Computed values

Crystal	Symmetry	Case	Theory	Result	experiment
chalcopyrite copper aluminum diselenide	-	-	PBE	volume 22.2 Å³ per atom	volume 21.54 Å³/atom (diffraction)
intermetallic NiCu2(010) slab	Immm	9.0 Å thick	PBEsol	work function 4.72 eV	-
Ca6SnGeO2	Fm-3m	neutral tin self-interstitial, periodic cell with 30 atoms	PBEsol	largest shift of a host atom 1.866 Å	-
AsSbBr3I3	-	2D sheet	r²SCAN	lattice constant a 7.464 Å; lattice constant b 7.462 Å; mean distance to the nearest neighbour 2.595 Å; height between the outermost atoms 3.482 Å; mean distance from Br to its nearest neighbour 2.406 Å	-
Ga2AlNP2	-	slab model of the (010) surface, ≈7-Å-thick layer with the outermost P substituted by As, indices in the ordered crystal's lattice basis	SCAN	theoretical smallest direct gap 2.058 eV	-
TaWCN	Pmm2	niobium replacing tantalum, 12.5% Nb doping	LAK	density of states within about 0.4 eV of the Fermi level 0.080 states/eV per atom	-
delta-Ni2Al3(0001) slab	P-3m1	9.8 Å thick	PBE	work function 4.04 eV	-
trirutile iron(II) tantalate(100) slab	-	7.2 Å thick	r²SCAN	largest spin moment on one atom 3.662 μB	-